Computed values

We ran MACE-MPA-0 (machine-learned potential) on Cr2NF [R-3m, rhombohedral] and found that its volume is 15 Å³ per atom.

When cobalt blue (Al2CoO4) is calculated with PET-OMat-S (machine-learned potential), the volume is 10 Å³ per atom.

When ordered In0.75Ga0.25N [P-43m, cubic] is calculated with PBEsol, the volume is 14 Å³ per atom.

We ran PBE on AlGaIn4P6 [Pm, monoclinic] (-1.5% uniaxial strain along [100]) and found that its volume is 24 Å³ per atom.

When Ru5Ta4Ti [P4/mmm, tetragonal] is calculated with PET-OMAD-S (machine-learned potential), the volume is 15 Å³ per atom.

When ordered Ga0.5Al0.5As0.25Sb0.75 [Pm, monoclinic] is calculated with PBEsol, the volume is 27 Å³ per atom.

We ran PET-OMat-S (machine-learned potential) on CrW2Ta2Zr [C2/m, monoclinic] and found that its volume is 17 Å³ per atom.

We ran PBE on Pb2Sn2Se2TeS [P4/mmm] and found that its volume is 30 Å³ per atom.

We ran SevenNet-0 (machine-learned potential) on rutile TiO2 [P42/mnm] and found that its volume is 11 Å³ per atom. When TiO2 (P42/mnm) is measured, the volume is 10.41 Å³/atom (diffraction).

When ZrSSe [C2/m, monoclinic] is calculated with r2SCAN+rVV10, the volume is 24 Å³ per atom.

We ran PBEsol on Nb3TiO8 [Immm, orthorhombic] and found that its volume is 11 Å³ per atom.

We ran PBE on α-Fe and found that its volume is 12 Å³ per atom. In the lab, Fe (Im-3m) shows a volume of 11.77 Å³/atom (300 K, diffraction).

We ran PET-OMat-S (machine-learned potential) on ScLiAs2O7 [C2, monoclinic] and found that its volume is 13 Å³ per atom.

We ran PBEsol on filled skutterudite Ru4LaP12 (-0.5% biaxial strain in the (001) plane) and found that its volume is 15 Å³ per atom.

When PdPtSi2 [Cc, monoclinic] is calculated with PBE, the volume is 15 Å³ per atom.

When tetragonal TiBaO3 (-3% biaxial strain in the (100) plane) is calculated with SevenNet-0 (machine-learned potential), the volume is 13 Å³ per atom. Experiment gives unstrained TiBaO3 (P4mm) a volume of 12.86 Å³/atom (diffraction).